DFT results

| Formula | Symmetry | System | Functional | Remark | Highest zone-center phonon frequency [cm⁻¹] | measured |
|---|---|---|---|---|---|---|
| Cd3HgS2Se2 | #160 | - | HSE06 | without LO-TO splitting | 288 | - |
| C2Mn2Sr | #139 | - | PBEsol | doubtful: it relaxed to a cell whose proportions differ from the given one's by over 8%; without LO-TO splitting | 618 | - |
| GeMo | #221 | - | HSE06 | without LO-TO splitting | 197 | - |
| Cd5OTe4 | #119 | - | r²SCAN | without LO-TO splitting | 283 | - |
| BrCdHO | #186 | (0001) biaxial strain, ε = +1.5% | r²SCAN | without LO-TO splitting | 3711 | - |
| AuCl2Cs4H | #10 | +0.5% strain applied along the [010] axis | r²SCAN | without LO-TO splitting | 417 | - |
| AlCoPtTi | #216 | - | PET-OMat-S (machine-learned potential) | not the ground state; without LO-TO splitting | 287 | - |
| AsP2Sc4Te | #65 | - | PET-OMat-S (machine-learned potential) | without LO-TO splitting | 292 | - |
| Ge2Sn | Imm2 | - | r²SCAN | without LO-TO splitting | 269 | - |
| AgO2Sc | #194 | at a pressure of 16 GPa | PET-OMAD-S (machine-learned potential) | without LO-TO splitting | 756 | - |
| Mg2HgN2 | C2/m | - | PBEsol | without LO-TO splitting | 665 | - |
| ordered Al0.2Ga0.8As | #160 | - | PET-OMat-S (machine-learned potential) | without LO-TO splitting | 357 | - |
| Ag2C3CuN3S3 | #8 | (001) biaxial strain, ε = +2.4% | PBEsol | without LO-TO splitting | 2163 | - |
| Ge2Pb2STe3 | #160 | (0001) biaxial strain, ε = +1.2% | r²SCAN | without LO-TO splitting | 199 | - |
| CdHgZn2Te4 | Cm | - | Stillinger-Weber (force field) | without LO-TO splitting | 267 | - |
| Cd2SeTe2Zn | #119 | - | PBEsol | without LO-TO splitting | 185 | - |
| Mg5O6Zn | #155 | - | PBEsol | without LO-TO splitting | 548 | - |
| Cu2ZnSnS4 | I-42m | +1.5% uniaxial strain along [100] | PET-OMat-S (machine-learned potential) | without LO-TO splitting | 325 | unstrained Cu2ZnSnS4 (I-4): highest zone-centre phonon 352 cm⁻¹ (single crystal, polarised Raman scattering) |
| ordered SnS1.5Se0.5 | #2 | +1.6% biaxial strain in (100), no Poisson relaxation | rVV10 | without LO-TO splitting | 290 | - |
| BeTe | #136 | uniaxial [110] strain of +2%, laterally clamped | r²SCAN | without LO-TO splitting | 494 | BeTe (F-43m): highest zone-centre phonon 461 cm⁻¹ (film, Raman scattering) |
| ordered GaTe0.5Se0.5 | #187 | - | PET-OMAD-S+D3(BJ) (machine-learned potential) | without LO-TO splitting | 297 | - |
| PdSn2 | Pnnm | - | PBEsol | without LO-TO splitting | 194 | - |
| BrH4P | #129 | [100], [001] shear strain component = +4.5% | r²SCAN+D3(BJ) | without LO-TO splitting | 2482 | - |
| InNbO4 | #63 | - | r²SCAN | without LO-TO splitting | 902 | InNbO4 (P2/c): highest zone-centre phonon 817 cm⁻¹ (powder, Raman spectroscopy) |
| FeCoNi | I4mm | - | MACE-MPA-0 (machine-learned potential) | without LO-TO splitting | 223 | - |
| Cl2Se2Zr | #2 | - | r²SCAN+D3(BJ) | without LO-TO splitting | 328 | - |
| Al5PAs2Sb2 | Imm2 | - | PET-OMat-S (machine-learned potential) | without LO-TO splitting | 404 | - |
| Ti2CSi | Pmn21 | - | PBEsol | without LO-TO splitting | 568 | - |
| chalcopyrite As2CdSn | #122 | - | PET-OMat-S (machine-learned potential) | without LO-TO splitting | 211 | - |
| C2Nb4SSeTe2 | #8 | (100) biaxial strain, ε = +1% | r²SCAN+D3(BJ) | without LO-TO splitting | 579 | - |
| CGaW2 | #160 | - | r²SCAN | without LO-TO splitting | 680 | - |
| Al3GaN5Y | #44 | at the lattice parameters of InGaAl3N5 | r²SCAN | without LO-TO splitting | 826 | - |